When SrCuSn3 intermetallic in Cmmm is calculated with r2SCAN, the mass per unit volume is 6.45 g cm⁻³, the energy relative to the most stable decomposition products is 8 meV per atom, the cohesion energy is 3.46 eV/atom and the electronic density of states at the Fermi level N(EF) is 0.32 per eV per atom. When a neutral Zn vacancy in ZnSnBi2 in I-42d (Zn-rich) is calculated with r2SCAN+rVV10, the energy of formation is 0.37 eV. We ran r2SCAN+rVV10 on In2Te3 (indium telluride) in Cc and found that its net spin moment is 0.00 μ_B/atom. When Ni7Ge4 (nickel germanide) in Imm2 is calculated with r2SCAN, the equilibrium crystal shape (ECS) elongation is 1.1, the Wulff shape flatness is 1.01, the surface area fraction of the dominant form on the equilibrium crystal shape is 35 %, the weighted surface energy of the Wulff shape is 1.499 J m-2, the 5 nm particle formation energy is -0.100 eV/atom and the sphericity Ψ of the equilibrium particle shape is 0.96. When a neutral Ni vacancy in FeNiPt6 in P4/mmm is calculated with r2SCAN, the change in total cell magnetization due to one vacancy is -1.33 Bohr magnetons. We ran r2SCAN on Zn2HfO4 in C2/m and found that its mean atomic volume is 12.7 Å³ per atom. When a neutral Zn vacancy in Mg3ZnS4 in P-43m is calculated with r2SCAN, the change in total cell magnetization due to one vacancy is 2 Bohr magnetons. When zircon-type GdVO4 is calculated with r2SCAN, the ΔEf is -3.25 eV/atom. We ran a fit to the RPA's screening (on r2SCAN's bands) on mullite-type Bi2Ga4O9 and found that its range-separation parameter is 1.36 Å⁻¹. When Sr2LaFe2O7 (strontium lanthanum iron oxide) in I4/mmm is calculated with r2SCAN+U, the mean atomic volume is 12.7 Å³ per atom. We ran PBEsol on the (0001) facet of Zr4GaN2 (zirconium gallium nitride) in P6_3/mmc and found that its work function Φ is 4.47 eV. We ran r2SCAN on SrZnSnSe4 (strontium zinc tin selenide) in Fdd2 and found that its modulus of elasticity in shear is 19 GPa and its E is 48 GPa. We ran r2SCAN on a C interstitial defect in MgSi23 (magnesium silicide) in Pm-3n and found that its ΔV on adding one C atom is 5.7 Å3 and its ΔM_tot of the cell on adding one C atom is 0.00 Bohr magnetons. When the (100) NaCl-type SnTe surface is calculated with r2SCAN+rVV10, the E_surf is 0.35 J m-2. When LiV3O8 in P21/m is calculated with HSE06, the lowest formation energy of an AB + BA antisite defect pair is 1.53 eV. We ran HSEsol on Y7MoNi8Bi8 intermetallic in F-43m and found that its ΔEf is -0.70 eV/atom. When the (112) facet of CaCu2Si2 (calcium copper silicide) in I4/mmm is calculated with r2SCAN, the E_surf is 1.22 J m-2. When the (100) cubic perovskite BaMoO3 surface in Pm-3m is calculated with PBEsol, the E_surf is 1.27 J m-2. We ran r2SCAN+rVV10 on Bi3SbS6 in P2_1/m and found that its ΔEf is -0.42 eV/atom. We ran r2SCAN+rVV10 on the (010) surface of Zn2Sn2SbAs3 in C2 and found that its E_surf is 0.80 J m-2. We ran r2SCAN on Cd2Zn2Te3Se in Cmm2 and found that its ΔEf is -0.60 eV/atom. When V on Nb's site in Li8TaNb7O24 in R3 is calculated with the study of a defect (r2SCAN, along one configuration coordinate), the defect emission linewidth (FWHM) at T = 300 K is 0.71 eV and the defect electron-phonon coupling strength (Huang-Rhys S) is 14.9. We ran G0W0 with the Wannier-Mott model (from r2SCAN) on As2Te2Se in R-3m (remark: with the binding by the Wannier-Mott model) and found that its calculated Eg^opt (G0W0+BSE) is 0.62 eV and its lowest direct exciton energy (G0W0+BSE) is 0.62 eV. In experiments on As2Te2Se (amorphous), the optical gap is 0.83 eV (298 K, glass; edge at 15% transmission, 0.178 cm thick (absorption about 8 cm-1), optical transmission). We ran PBEsol on the (110) surface of Zr4Pd2O in Fd-3m and found that its E_surf is 1.94 J m-2. We ran r2SCAN on SrSiTeO6 in P312 and found that its formation energy of a surface O vacancy is 0.66 eV. When chalcopyrite MgGeAs2 is calculated with a fit to the RPA's screening (on r2SCAN's bands), the range-separation parameter is 1.15 Å⁻¹. When TaMoC (tantalum molybdenum carbide) in C2/m is calculated with r2SCAN, the ΔEf is -0.41 eV/atom. We ran HSEsol on GeTe in F-43m and found that its mean atomic volume is 36.7 Å³ per atom. When GeTe (Fm-3m) is measured, the volume is 26.81 Å³/atom (diffraction). We ran r2SCAN on RuIr3O8 in Immm and found that its mass per unit volume is 10.55 g cm⁻³, its energy relative to the most stable decomposition products is -1 meV per atom, its cohesion energy is 5.22 eV/atom and its electronic density of states at the Fermi level N(EF) is 0.42 per eV per atom. When InHf4N3 (indium hafnium nitride) in P6_3/mmc is calculated with r2SCAN, the modulus of elasticity in shear is 122 GPa and the E is 304 GPa. We ran HSE06 on PrBi2O4Br in P4/mmm (remark: 4f moments left out) and found that its net spin moment is 0.00 μ_B/atom. When Ga2SnBr6 in R3 is calculated with HSE06, the calculated energy band gap is 3.18 eV.